{"formula": "hexagonal MoTe2", "case": "-1% biaxial strain in the (0001) plane", "xc": "LMBJ", "theoretical lowest direct band-gap energy E_dir [eV]": 1.089, "experimental value": "MoTe2 (P63/mmc): smallest direct gap = 1.06 eV (roughly, as the A exciton's energy, at an unstated temperature, by spectroscopic ellipsometry, on exfoliated multilayer flakes)"}
{"formula": "CaAgI2Br", "sg": "C2, no. 5", "xc": "HSE06", "theoretical lowest direct band-gap energy E_dir [eV]": 3.784, "mh* (harmonic average over directions) [m_e]": 1.145, "modulus of rigidity (Hill average) [GPa]": 6.23, "modulus of elasticity (Hill average) [GPa]": 16.99, "Poisson's ratio νH in the Hill approximation": 0.364, "speed of sound (longitudinal, polycrystalline) [km/s]": 2.510}
{"formula": "ScGaAl2N4", "sg": "Cmmm", "case": "+1% biaxial strain in the (100) plane", "xc": "r²SCAN", "theoretical lowest direct band-gap energy E_dir [eV]": 2.750}
{"formula": "MgPbZnSe3", "sg": "P3m1, no. 156", "xc": "BLYP", "theoretical lowest direct band-gap energy E_dir [eV]": 1.481}
{"formula": "La4N2S3", "sg": "C2/c", "case": "+1.5% uniaxial strain along [010]", "xc": "DD-PBE0", "theoretical lowest direct band-gap energy E_dir [eV]": 2.802}
{"formula": "ScIn2GaN4", "sg": "C2/m, no. 12", "case": "-1.5% biaxial strain in the (010) plane", "xc": "r²SCAN", "theoretical lowest direct band-gap energy E_dir [eV]": 1.855}
{"formula": "SrHSI", "sg": "P63mc, no. 186", "xc": "HSE06", "theoretical lowest direct band-gap energy E_dir [eV]": 4.985}
{"formula": "CsRbZnTe", "sg": "F-43m", "xc": "revM11", "theoretical lowest direct band-gap energy E_dir [eV]": 6.771}
{"formula": "AlBN2", "sg": "P3m1, no. 156", "case": "at 6 GPa", "xc": "PBEsol0", "theoretical lowest direct band-gap energy E_dir [eV]": 7.518}
{"formula": "Ca3Se2Te", "sg": "P-3m1, no. 164", "case": "at 2 GPa", "xc": "HSE06", "theoretical lowest direct band-gap energy E_dir [eV]": 3.177}
{"formula": "PbCO2Cl", "sg": "C2/m, no. 12", "case": "-1% biaxial strain in the (010) plane", "xc": "MN15", "theoretical lowest direct band-gap energy E_dir [eV]": 6.165}
{"formula": "InGaBP3", "sg": "P63mc, no. 186", "case": "-3% biaxial strain in the (0001) plane, other dimensions held", "xc": "r2SCAN+rVV10", "remark": "doubtful: the gap is so narrow that the bands may be crossed or inverted", "theoretical lowest direct band-gap energy E_dir [eV]": 0.269}
{"formula": "Mg4BiAsN6", "sg": "Cm, no. 8", "case": "on the lattice of Mg4BiSbN6", "xc": "HSE06", "theoretical lowest direct band-gap energy E_dir [eV]": 2.208}
{"formula": "Zn4SSe3", "sg": "Cm, no. 8", "case": "-1.5% biaxial strain in the (001) plane, other dimensions held", "xc": "TASK", "theoretical lowest direct band-gap energy E_dir [eV]": 3.084}
{"formula": "AcAg2BS4", "sg": "I222", "case": "-3.6% uniaxial strain along [100]", "xc": "PBEsol", "theoretical lowest direct band-gap energy E_dir [eV]": 0.462}
{"formula": "TiO2-II", "sg": "Pbcn", "case": "+1.2% uniaxial strain along [010]", "xc": "HISS", "theoretical lowest direct band-gap energy E_dir [eV]": 4.982, "experimental value": "unstrained TiO2 (anatase, I41/amd): smallest direct gap = 3.5 eV"}
{"formula": "Li2InGaTe4", "sg": "I-42m, no. 121", "xc": "r2SCANh", "theoretical lowest direct band-gap energy E_dir [eV]": 1.708}
{"formula": "CdZn4Se2Te3", "sg": "R3m", "case": "-1% uniaxial strain along [1-100]", "xc": "r²SCAN", "theoretical lowest direct band-gap energy E_dir [eV]": 0.629}
{"formula": "CdZnTe2", "sg": "R3m", "case": "+2.25% shear strain between [1-100] and [0001]", "xc": "LDA", "theoretical lowest direct band-gap energy E_dir [eV]": 0.471}
{"formula": "Sr3Se2Te", "sg": "P-3m1, no. 164", "xc": "HSE06", "theoretical lowest direct band-gap energy E_dir [eV]": 3.130}
{"formula": "Li2GeF6", "sg": "P-31m, no. 162", "case": "on the lattice of Li2PbF6", "xc": "r²SCAN", "theoretical lowest direct band-gap energy E_dir [eV]": 6.798}
{"formula": "RbAlSiO4", "sg": "I-4, no. 82", "xc": "HSE06", "theoretical lowest direct band-gap energy E_dir [eV]": 6.143}
{"formula": "Ga5NAs4", "sg": "I-4m2, no. 119", "xc": "evGW@r2SCAN", "theoretical lowest direct band-gap energy E_dir [eV]": 0.889}
{"formula": "B2NP", "sg": "I-42d", "case": "+1% uniaxial strain along [100]", "xc": "WC", "theoretical lowest direct band-gap energy E_dir [eV]": 2.195}
{"formula": "Cs3Au2Br", "sg": "Immm, no. 71", "case": "at 2 GPa", "xc": "r2SCANh", "theoretical lowest direct band-gap energy E_dir [eV]": 3.244}
{"formula": "BiN2F5", "sg": "Immm, no. 71", "case": "+2.4% shear strain between [010] and [100]", "xc": "GW (G0W0@HSE06)", "theoretical lowest direct band-gap energy E_dir [eV]": 7.153}
{"formula": "RbAu3Se2", "sg": "P-3m1, no. 164", "xc": "M06-2X", "theoretical lowest direct band-gap energy E_dir [eV]": 5.098}
{"formula": "Ba2Nb2O7", "sg": "C2/m", "xc": "HSE06", "theoretical lowest direct band-gap energy E_dir [eV]": 5.865}
{"formula": "BeZnTe2", "sg": "Pmn21", "case": "-1.2% uniaxial strain along [001]", "xc": "HSE06", "theoretical lowest direct band-gap energy E_dir [eV]": 2.622}
{"formula": "NaScAg2Cl6", "sg": "R3, no. 146", "xc": "r2SCAN+D3(BJ)-ATM", "theoretical lowest direct band-gap energy E_dir [eV]": 3.117}
{"formula": "AuAlS2", "sg": "Pccm, no. 49", "xc": "GW (G0W0@HSE06)", "theoretical lowest direct band-gap energy E_dir [eV]": 2.777}
{"formula": "RbMgCsF4", "sg": "I4mm", "case": "on the lattice of RbMgTlF4", "xc": "HSE06", "theoretical lowest direct band-gap energy E_dir [eV]": 8.866}